First-principles data

Formula & Symmetry & System & Theory & Remark & Result & lab value \\
\hline
BaCaZn & P4/nmm & - & PBEsol & - & density of states within about 0.2 eV of the Fermi level 0.912 states/eV per atom; shear modulus (Hill average) 13.32 GPa; Young's modulus (Hill average) 32.62 GPa; elastic constant C11 37.79 GPa; elastic constant C12 11.33 GPa; elastic constant C13 12.08 GPa & - \\
Ta$_3$Nb$_3$AsP$_5$ & Cm & neutral Ta vacancy (site 1 of 3), periodic cell with 36 atoms & HSE06 & doubtful: a hybrid seldom loses a moment, so this one has probably kept a false state from its start & calculated gap between filled and empty levels 0.000 eV; net spin moment of the cell 0.000 μB; largest spin moment on one atom 0.001 μB & - \\
BaCu$_2$Sb$_2$Se$_6$ & P$\bar{1}$ & - & PET-OMat-S (machine-learned potential) & - & lowest optical phonon at the zone centre (negative if imaginary) 29.31 cm⁻¹ & - \\
KNb3O8 & Cmcm & S substituting for O (site 4 of 5), 3.12% S & HSE06 & - & calculated widest gap near the Fermi level 3.078 eV; calculated gap between filled and empty levels 3.078 eV & KNb3O8 (Cmcm): optical gap 3.7 eV (at an unstated temperature, on a powder) \\
La$_3$NiCu$_3$(100) surface & C2/m & film 10.0 angstroms in thickness & r²SCAN & - & work function 3.08 eV & - \\
NiPt$_3$TiSi$_3$ & Cmm2 & - & r²SCAN & - & formation energy -0.53 eV/atom & - \\
La3BiS2 & P-3m1 & - & PBEsol & - & calculated band gap 0.00 eV & - \\
GaAl$_3$N$_2$P$_2$(11$\bar{2}$0) surface & P3m1 & film 5.2 angstroms in thickness & r2SCAN+rVV10 & - & calculated band gap 1.65 eV & - \\